How well do first-principles methods describe demicheleite-(I) (BiSI) (Pnma)?

Formation energy. Experiment gives -121.7 kJ/mol, or -0.4204 eV/atom (formation enthalpy, powder, 298 K, EMF of concentration cells), -120 kJ/mol, or -0.42 eV per atom (formation enthalpy, at 298 K, by electromotive force measurements), -116.3 kJ/mol, or -0.4018 eV/atom (formation enthalpy, powder, 298 K, decomposition pressure measurements) and -121.2 kJ/mol, or -0.4187 eV/atom (formation enthalpy, powder, 298 K, EMF with an ionic-liquid electrolyte). Calculations give -0.436 eV/atom with AM05, -0.433 eV/atom with BEEF-vdW, -0.362 eV/atom with SCAN, -0.611 eV/atom with LDA, -0.429 eV/atom with HSE06, -0.59 eV/atom with PET-MAD-S 1.6 (machine-learned potential), -0.647 eV/atom with PBE+D3(BJ), -0.449 eV/atom with rev-vdW-DF2, -0.491 eV/atom with r2SCAN, -0.491 eV/atom with revPBE+D3, -0.664 eV/atom with SevenNet-0+D3(BJ) (machine-learned potential), -0.533 eV/atom with PBEsol, -0.459 eV/atom with PBE+D3 and -0.481 eV/atom with HSE06+D3.

Density. Experiment gives 6.87 g/cm³ (298 K, X-ray). Calculations give 6.217 g/cm³ with r2SCAN, 6.69 g/cm³ with vdW-DF3-opt2, 6.61 g/cm³ with rev-vdW-DF2, 6.821 g/cm³ with PBE+D3(BJ), 6.59 g/cm³ with r²SCAN+rVV10, 6.551 g/cm³ with r²SCAN+D3(BJ), 6.48 g/cm³ with r²SCAN+D4 and 6.814 g/cm³ with PBEsol.

Direct gap. In the lab it is 1.63 eV (smallest direct gap, room-temperature photoluminescence peak). Calculations give 1.62 eV with vdW-DF2, 1.69 eV with optB86b-vdW, 1.62 eV with LDA, 2.70 eV with G₀W₀@r²SCAN, on the r²SCAN+rVV10 structure, 1.86 eV with DD-r²SCANH with spin-orbit coupling, on the r²SCAN+rVV10 structure, 1.68 eV with PBEsol, 2.31 eV with mBJ, on the r²SCAN+rVV10 structure, 2.19 eV with r2SCAN, 3.35 eV with r²SCAN0, on the r²SCAN+rVV10 structure, 2.09 eV with r²SCAN+rVV10, 2.50 eV with HSE06, 1.76 eV with PBE, 1.79 eV with BLYP and 4.99 eV with CAM-B3LYP, on the r²SCAN+rVV10 structure.

Band gap. Experiment gives 1.59 eV, 1.63 eV (band-edge photoluminescence peak at room temperature) and 1.56 eV (experimental value quoted from Springer Materials). Calculations give 2.69 eV with r²SCANh, 2.79 eV with evGW0, on the r²SCAN+rVV10 structure, 1.32 eV with r²SCAN, corrected for spin-orbit coupling, 2.91 eV with PBEsol-1/2, on the r²SCAN+rVV10 structure, 1.75 eV with PBE, 2.11 eV with r²SCAN+D3, 2.51 eV with HSE06@PBE, 1.65 eV with PBEsol, 1.81 eV with PW91, 1.61 eV with vdW-DF2, 2.17 eV with r2SCAN, 2.32 eV with LAK, on the r²SCAN+rVV10 structure, 3.16 eV with GLLB-SC, on the r²SCAN+rVV10 structure and 1.58 eV with LDA.

Volume. Measurements give 29.62 Å³/atom (diffraction). Calculations give 33.11 Å³/atom with AM05, 29.85 Å³/atom with SevenNet-0+D3(BJ) (machine-learned potential), 30.99 Å³/atom with PET-MAD-S 1.6+D3(BJ) (machine-learned potential), 29.91 Å³/atom with PBEsol, 32.76 Å³/atom with r2SCAN, 30.42 Å³/atom with vdW-DF3-opt2, 31.9 Å³/atom with MS2, 30.9 Å³/atom with r²SCAN+rVV10, 32.51 Å³/atom with PET-MAD-S 1.6 (machine-learned potential), 28.5 Å³/atom with LDA, 31.02 Å³/atom with revTPSS, 27.25 Å³/atom with PET-OMAD-S+D3(BJ) (machine-learned potential), 30.8 Å³/atom with OFR2 and 33.11 Å³/atom with HSE06.